Simulation summary

When FrNa₂NbS₄ (I4̄2m, no. 121) is calculated with r²SCAN+rVV10, the computed direct gap Eg^dir is 2.53 eV, the computed SOC-corrected band gap is 2.43 eV and the computed lowest direct energy gap with spin–orbit effects is 2.52 eV.
We ran r2SCAN meta-GGA on As₄Ca₂Cu₃Zn (P4̄m2, no. 115) and found that its ρλ along the worst axis is 327 ×10⁻¹⁶ Ω m².
We ran r²SCAN shifted to the HSE06 gap on Ca₄Nb₂O₉ (P1, no. 1) and found that its direct absorption onset at α = 1 μm⁻¹ is 4.74 eV, its computed absorption threshold measured from the band-gap energy is 0.66 eV, its direct absorption onset at α = 10 μm⁻¹ is 5.18 eV, its direct absorption coefficient at 589 nm is 0.00 per μm and its ideal solar conversion efficiency of a 0.5 micron thick PV cell without phonon-assisted absorption is 0.0 %.
We ran r2SCAN meta-GGA on B₄NiY (I4/mmm, no. 139) and found that its PDOS(EF) of yttrium 4d orbitals per eV per atom of Y is 0.42, its PDOS(EF) of nickel 3d orbitals per eV per atom of Ni is 0.63 and its PDOS(EF) of boron 2p orbitals per eV per atom of B is 0.14.
When Mg5Pd4Zn (P4/mmm) is calculated with r2SCAN meta-GGA, the width of the hyperbolic frequency range is 0.00 eV and the mean interband ε″ (800–2500 nm) is 35.
When Ag₄O₅Te (C2/c, no. 15) is calculated with r2SCAN meta-GGA, the number of 2p electrons per oxygen atom in filled states is 5.0 and the VBM-referenced center of mass of the occupied O 2p partial DOS is -3.63 eV.
When B₇Fe₄Nb₃ (Cmcm, no. 63) is calculated with r2SCAN meta-GGA, the net spin moment is 0.41 μB/atom.
We ran r²SCAN+rVV10 on Bi₄Sb₃Te (Pm, no. 6) and found that its electric field gradient (EFG) Vzz at tellurium nuclei is 6.57 ×10²¹ V/m² and its asymmetry parameter η of the Te EFG tensor is 0.55.
We ran r2SCAN meta-GGA on Ni₄Pd₂Pt (Cmmm, no. 65) and found that its formation energy is 0.02 eV atom⁻¹.
We ran r²SCAN+rVV10 on CsPu2Cl7 (Cmmm) and found that its dNN(Pu–Cl) is 2.71 Å and its dNN(Cs–Cl) is 3.70 Å.
We ran r2SCAN meta-GGA on Ir₂MgNi (C2/m, no. 12) and found that its CIELAB lightness is 82, its redness (a*) is 1, its colour coordinate b* is 4 and its colour coordinate C* (CIELAB) is 4.
When BiIn2Se4 (P4/nnc) is calculated with r²SCAN+rVV10, the ratio of bulk modulus to shear modulus is 1.43, the longitudinal acoustic velocity is 2.66 km/s, the shear wave velocity is 1.60 km/s, the Debye velocity is 1.77 km/s, the Debye temperature (ΘD) is 170 K and the minimum lattice contribution to the thermal conductivity is 0.34 W/mK.
When ordered Hf₂BiSb₀.₅As₀.₅ (P3̄m1, no. 164) is calculated with r2SCAN meta-GGA, the formation energy is -0.53 eV atom⁻¹.
We ran r²SCAN+rVV10 on In2ThSnTe4 (P2/m) and found that its formation energy is -0.66 eV atom⁻¹.
When Ag₃Cl₆Na (Cmmm, no. 65) is calculated with r²SCAN+rVV10, the CIELAB lightness is 45, the redness (a*) is -6, the colour coordinate b* is 7 and the colour coordinate C* (CIELAB) is 9.
When BaCa₂Ga₂ (I4/mmm, no. 139) is calculated with r2SCAN meta-GGA, the average Bader charge of Ba is 1.12 e, the average Bader charge of Ca is 1.19 e and the average Bader charge of Ga is -1.76 e.
We ran HSE06 hybrid DFT on K₃Pm₃S₈U (R3̄m, no. 166) (remark: 4f levels left out) and found that its computed band gap is 2.64 eV.
Experiment gives CSi (8-layer polytype, P63mc) a band gap of 2.8 eV (optical). When 84R-CSi is calculated with HSE06 hybrid DFT, the computed band gap is 2.87 eV.
When C₁₄H₁₂ClCuN₂O₄ (C2/c, no. 15) is calculated with r²SCAN+rVV10, the effective mass of electrons at an angle of 3° to the normal of the ab plane is 2.3 m₀, the electron effective mass in a direction tilted 3 degrees from the a axis is 4.7 m₀ and the me* along b is 11 m₀.
We ran r2SCAN meta-GGA on C₂GaSbTi₄ (P6̄m2, no. 187) and found that its volume-normalized absorption cross section of a small nanosphere in water (400–700 nm) is 16 μm²/μm³ and its volume-normalized absorption cross section of a small nanosphere in water (700–1350 nm) is 5.1 μm²/μm³.
We ran r²SCAN+rVV10 on AsSiTe₂Ti₂ (P4̄m2, no. 115) and found that its density of states at the Fermi energy including spin-orbit interaction is 0.33 per eV per atom.
When CsH₂N (P1, no. 1) is calculated with r²SCAN + SOC, the valence-band spin splitting is 0.00 meV, the k-linear spin-splitting coefficient of the valence band is 0.06 eV Å, the magnitude of the conduction-band spin splitting is 0.00 meV and the coefficient α of the linear-in-k spin splitting in the conduction band is 0.06 eV Å.
When CuO₁₄S₂Te₂Yb₂ (P1̄, no. 2) is calculated with r²SCAN shifted to the HSE06 gap, the direct absorption onset at α = 1 μm⁻¹ is 4.19 eV, the computed absorption threshold measured from the band-gap energy is 0.06 eV, the direct absorption onset at α = 10 μm⁻¹ is 4.19 eV, the direct absorption coefficient at 589 nm is 0.00 per μm and the ideal solar conversion efficiency of a 0.5 micron thick PV cell without phonon-assisted absorption is 0.0 %.
We ran r2SCAN meta-GGA on Al₂RuZr (P4/mmm, no. 123) and found that its CIELAB lightness is 68, its redness (a*) is 2, its colour coordinate b* is -5 and its colour coordinate C* (CIELAB) is 6.
When C₈H₅CuN₇O₂ (P1̄, no. 2) is calculated with r²SCAN+rVV10, the number of 3d electrons per copper atom in filled states is 9.3, the VBM-referenced center of mass of the occupied Cu 3d partial DOS is -2.09 eV, the number of 2p electrons per carbon atom in filled states is 2.6, the VBM-referenced center of mass of the occupied C 2p partial DOS is -5.44 eV, the number of 2p electrons per oxygen atom in filled states is 4.7 and the VBM-referenced center of mass of the occupied O 2p partial DOS is -4.19 eV.
When C₁₆H₁₆ (P2₁/c, no. 14) is calculated with r²SCAN+rVV10 shifted to the HSE06 gap, the refractive index n at 43° from [100] (λ = 589 nm) is 1.61, the n at 589 nm along the indicatrix axis 39° from the crystallographic c axis is 2.04 and the nb(589 nm) is 2.10.
When Al₂Fe₉Y (P4/mbm, no. 127) is calculated with r2SCAN meta-GGA, the computed band gap is 0.00 eV.
We ran r2SCAN meta-GGA on GaIn₂Y (P4/mmm, no. 123) and found that its bulk elastic modulus is 64 GPa.
When LaO₆TaTi (C2, no. 5) is calculated with r2SCAN meta-GGA, the rate of change of the band gap with pressure is 2.3 meV/GPa, the computed derivative of the band gap with respect to ln V is -0.27 eV, the computed change in the smallest direct energy gap per unit volumetric strain is -0.58 eV and the incompressibility K is 118 GPa.
When CoIrNbRh (Pmmm, no. 47) is calculated with r2SCAN meta-GGA, the volume is 14.0 Å3/atom.
When CuKNaP (P2₁/m, no. 11) is calculated with r2SCAN meta-GGA, the volume is 22.7 Å3/atom.
We ran r²SCAN+rVV10 on CaCl₃H (P2₁/c, no. 14) and found that its me* (DOS) is 13 m₀, its effective conduction band density of states (300 K) is 1.2e+21 per cm³, its energy separation to the next conduction band is 0.00 eV, its mh is 3.2 m₀, its hole DOS mass mdh is 4.5 m₀ and its effective DOS Nv (T = 300 K) is 2.4e+20 per cm³.